C4H4O2 (P21): calculated and measured properties

Volume. Calculations give 9.851 Å³/atom with rVV10, 8.791 Å³/atom with LDA, 9.345 Å³/atom with r2SCAN+rVV10, 9.86 Å³/atom with r2SCAN+D3(BJ)-ATM, 10.2 Å³/atom with HSE06+D3 and 9.759 Å³/atom with r2SCAN+D3(BJ). Experiment gives 10.73 Å³/atom (262 K, diffraction).